- trigonal HfWVTe6 (#156): MS-PBEl magnetic moment 0.15 μ_B/atom
- gamma-Ti3O5: GFN1-xTB (tight binding) cell volume per atom 9.5 Å^3/atom [measured: volume 10.68 Å³/atom (300 K, diffraction)]
- triclinic C6H12Se2 (#2), under 2 GPa pressure: r2SCAN+D3(BJ) theoretical minimum vertical band gap 2.001 eV
- Ca3Ag2Sn2As4 (P-3m1), +1% biaxial strain in the (0001) plane: rev-vdW-DF2 cell volume per atom 25.5 Å^3/atom
- rhombohedral Co4NiVS8 (#160), +2% (0001) biaxial strain: DFT-r2SCAN unit-cell parameter a 6.931 Å, c-axis length 15.57 Å, calculated density 4.629 g/cc, mean nearest-neighbour (NN) spacing 2.219 Å, minimum first-shell coordination distance d_min of Ni 2.135 Å, maximum first-shell bond length around nickel 2.168 Å
- tetragonal HfSiO4 (#141), ε_[001] = -1%, uniaxial: AM05 (remark: doubtful) average electron effective mass 2.93 m0
- fluorite-type SiO2: SevenNet-l3i5+D3(BJ) (machine-learned potential) cell volume per atom 7.9 Å^3/atom [measured: SiO2 (P3221): volume 12.57 Å³/atom (diffraction)]
- Zr2MnIn (P4/mmm): vdW-DF2 elastic constant C11 183.0 GPa, elastic constant C12 50.48 GPa, elastic constant C13 74.71 GPa, elastic constant C33 95.85 GPa, Poisson's ratio (Hill) 0.332, polycrystalline longitudinal elastic wave velocity vl 4.434 km s⁻¹
- orthorhombic SrTaNO2 (#26), ε_[010] = +1%, uniaxial: TASK photon energy at which the absorption coefficient reaches 10 μm⁻¹ 3.653 eV, reflectance (589 nm) 17.71 %, n(589 nm) 2.453, extinction coefficient at 589 nm 0.005, n(193 nm) 2.240, extinction coefficient at 193 nm 1.031
- rhombohedral Pb3HgSnS5 (#160): MACE-MPA-0 (machine-learned potential) (remark: without LO-TO splitting) highest-frequency Γ mode without LO–TO splitting 237 cm-1
- cubic K2TaBr6 (#225), -1.5% (001) biaxial strain: DFT (LDA) DOS within ~0.2 eV of EF 0.905 states/eV per atom
- orthorhombic Nb7C2N5 (#71), biaxially strained by +2% in the (010) plane, cell otherwise fixed: DFT-PBEsol DOS within ~0.4 eV of EF 0.441 states/eV per atom, E(ε) − E(0) 18.67 meV/atom, mean in-plane stress σ∥ (positive = tensile) 13.54 GPa
- orthorhombic Re5In (#65): DFT-PBEsol compression modulus 298 GPa
- hexagonal Cs4Rb2SbP (#187): DFT-PBEsol GH 4.56 GPa, Young's modulus (Voigt–Reuss–Hill average) 12.07 GPa, elastic constant C11 17.64 GPa, elastic constant C12 10.87 GPa, elastic constant C13 4.95 GPa, elastic constant C33 25.42 GPa
- tetragonal Sr2ScO3F (#129): CAM-B3LYP theoretical band gap 8.23 eV [measured: Sr2ScO3F (K2MgF4-type layered perovskite, I4/mmm): band gap 5.38 eV (powder, diffuse reflectance spectroscopy)]
- monoclinic HfTiS2Se2 (#8): r2SCAN+rVV10 compression modulus 38 GPa
- orthorhombic Ni3B2 (#71), ε_[001] = -2%, uniaxial: DFT-r2SCAN unit-cell parameter a 3.101 Å, lattice constant b 4.389 Å, c-axis length 6.124 Å, calculated density 7.877 g/cc, mean nearest-neighbour (NN) spacing 1.977 Å, minimum first-shell coordination distance d_min of Ni 2.029 Å [measured: unstrained Ni3B2 (phase not stated): density 7.5 g/cm³ (pycnometric)]
- tetragonal Co5Al4 (#139): DFT-r2SCAN cell volume per atom 12.3 Å^3/atom
- triclinic C8H10N14O4 (#2), +1% (001) biaxial strain: HSE06+D3 theoretical band gap 3.19 eV
- cubic MgVF6 (#225): DFT-r2SCAN cell volume per atom 13.8 Å^3/atom
- monoclinic Mg3Hg2ZnTe6 (#8): DFT-r2SCAN theoretical band gap 1.27 eV
- BeAg2SiS4 (P1): MS1 (remark: doubtful: it includes the strain energy of another functional's geometry) ΔE relative to the I-4 configuration 36.94 meV/atom
- tetragonal Bi5SiS4 (#87): rVV10 DOS within ~0.2 eV of EF 0.590 states/eV per atom
- Ne (Im-3m), +1% biaxial strain in the (001) plane: HSE06+D3 average electron effective mass 0.76 m0 [measured: unstrained Ne (solid, Fm-3m): electron mass 0.5 m_e (from Wannier series of Xe impurity, impurity exciton spectra)]